First-principles data

[the study of adsorption in HSE06+D4 (starting from r²SCAN's structures)] DyCuGa(201̄) surface (C2/m, #12): adsorption energy ΔE_S calculated with HSE06+D4 = -2.66 eV
[DFT-r2SCAN] YCu₅Al₇ (Imm2, #44): calculated E_gap = 0.00 eV
[a hydrogen-like model (on r²SCAN's band mass)] AgCuCdGeSe4 (I-4), interstitial H (remark: a hydrogen-like estimate): donor ionization energy = 0.01 eV, distance of the deepest charge transition level from the closer band edge = 0.01 eV
[DFT-r2SCAN] CoSi₄(112) surface (I4/mmm, #139), no spin: γ_surf = 1.28 J/m^2
[HSE06, as a correction to r²SCAN+rVV10] Cs₂Ag₂ZrTe₄(010) surface (C222, #21): ionization energy (HSE06) = 2.66 eV, depth of the HSE06 conduction band edge below the vacuum level at the most stable surface = 0.82 eV
[RPBE against the same mixture relaxed again] Ni₈Si (I4/mmm, #139), compare: mixture: RPBE reaction energy for formation from the competing phases = 20 meV atom⁻¹
[G0W0 with the Bethe-Salpeter equation (from r²SCAN)] orthorhombic lanthanum scandate (Pnma, #62): calculated optical energy gap from BSE on top of G0W0 = 6.53 eV, G0W0-BSE energy of the first direct exciton = 6.53 eV, calculated E_b of the optical-gap exciton = 0.45 eV [measured: band gap 6.0 eV (onset of optical conductivity)]
[DFT-r2SCAN] Cu16Zn7CrSn8S32 (C2): formation energy from the elements = -0.56 eV atom⁻¹
[DFT-r2SCAN] AgSbTe (Pnma), (010) surface: electron work function = 4.98 eV
[DFT-r2SCAN] Ba3Sc2O6 (I4/mmm): calculated E_gap = 2.41 eV
[r²SCAN+rVV10] K₂Si(112̄3) surface (R3̄m, #166): γ_surf = 0.32 J/m^2
[r²SCAN+rVV10] AsSe₂(001) surface (C2/m, #12): γ_surf = 0.19 J/m^2
[DFT-r2SCAN] LaPd2In (P63/mmc), (11-20) surface: electron work function = 3.47 eV
[DFT-r2SCAN] Ca₂Eu₂In₂N(001) surface (I4₁/amd, #141): γ_surf = 0.79 J/m^2
[the study of a defect (r²SCAN, against HSE06's band edges)] dolomite-type SrSn(BO3)2 (R-3), interstitial Al: defect formation energy at mid-gap under the most favorable growth conditions = 3.53 eV, formation energy of the interstitial with the Fermi level at midgap, referenced to the pure element = -0.43 eV
[r²SCAN, against HSE06's band edges] Cu₂InAlSeS₃ (P1, #1), Ni_In center: donor ionization energy = 1.75 eV, acceptor level position above E_v = 0.93 eV, distance of the deepest charge transition level from the closer band edge = 0.93 eV